Compound, Space group, System, Method, Remark, Resistivity from phonons at 300 K (in the basal plane) [μΩ cm], Resistivity from phonons at 300 K (along c) [μΩ cm], Electron-phonon coupling constant λ, Electrons' mean free path at 300 K [nm], expt.
Hf2Nb2Al3, P6/mmm, on the lattice of Hf2Zr2Al3, GGA-PBEsol, -, 99.51, 76.21, 0.985, 1.975, -
Zr2Ta2Au, I4/mmm, -, r²SCAN, -, 37.24, 45.25, 0.716, 3.082, -
Rh₃In intermetallic, I4/mmm, -, GGA-PBEsol, -, 48.34, 55.66, 0.331, 5.883, -
VMo₆ intermetallic, R3̄m, -, r²SCAN, -, 5.803, 6.006, 0.308, 14.59, -
Zr₃PdZn₂ intermetallic, P4mm, -, r²SCAN, -, 65.50, 130.5, 0.588, 3.011, -
SrAuSn₃ intermetallic, I4mm, -, r²SCAN, -, 23.94, 125.8, 0.595, 7.428, -
YSc₂Ni₃ intermetallic, P4/mmm, on the lattice of YSc2Pd3, r²SCAN, -, 18.88, 25.58, 0.471, 4.663, -
PtNiCu₂ intermetallic, I4̄m2, -, r²SCAN, -, 9.659, 14.14, 0.117, 14.00, -
TaTiN₂ (tantalum titanium nitride), P31m, -, r²SCAN, -, 78.41, 99.80, 0.938, 2.935, -
Zr₂Ru₃In intermetallic, P4/mmm, on the lattice of Ta2Ru3In, r²SCAN, -, 6.995, 7.463, 0.170, 23.40, -
Hf₃ZrC₄ (hafnium zirconium carbide), I4/mmm, -, r²SCAN, -, 15.32, 14.81, 0.192, 22.46, -
Li₆InSn intermetallic, P6̄m2, on the lattice of Mg6InSn, r²SCAN, -, 65.55, 46.23, 0.988, 3.301, -
TiO, P-62m, -, GGA-PBEsol, doubtful, 23.27, 23.08, 0.097, 21.66, "TiO (NaCl type, Fm-3m): resistivity = 300 μΩ cm (300 K); TiO (phase not stated): resistivity = 170 μΩ cm"
NbIr3, P63/mmc, -, r²SCAN, -, 9.903, 7.088, 0.229, 17.69, -
Mg2NiCu3, R-3m, on the lattice of Mg2IrCu3, r²SCAN, -, 6.086, 17.76, 0.178, 18.77, -
niobium arsenide (NbAs), P6̄m2, -, r²SCAN, doubtful, 39.52, 14.82, 0.080, 21.62, "NbAs (I41md): resistivity = 281 μΩ cm (polycrystal, 300 K, four-probe)"
LaAuZnAl₂ intermetallic, I4̄m2, -, r²SCAN, -, 17.99, 15.63, 0.405, 8.586, -
BaSrZn2SiGe, P3m1, -, r²SCAN, doubtful, 53.50, 258.9, 0.199, 9.617, -
Pd, Fm-3m, +0.75% biaxial strain in the (111) plane, r²SCAN, -, 9.960, 9.556, 0.398, 7.546, "unstrained Pd (Fm-3m): resistivity = 10.73 μΩ cm (polycrystal, 298 K); unstrained Pd (fcc, Fm-3m): resistivity = 10.2 μΩ cm (298 K)"
LaAlSi₂ (lanthanum aluminum silicide), P3̄m1, -, GGA-PBEsol, -, 18.36, 117.8, 0.322, 9.916, -
CHf₂N₃Ti₂, P3̄m1, on the lattice of Hf2Zr2CN3, r²SCAN, -, 91.54, 36.41, 0.844, 2.630, -
HfAgGa₂ intermetallic, P4/mmm, -, GGA-PBEsol, -, 16.57, 10.88, 0.306, 10.99, -
RuPt₃ intermetallic, I4/mmm, -, GGA-PBEsol, -, 8.118, 15.90, 0.327, 6.605, -
HfSe (hafnium selenide), P6₃/mmc, -, GGA-PBEsol, -, 24.77, 23.82, 0.255, 11.41, -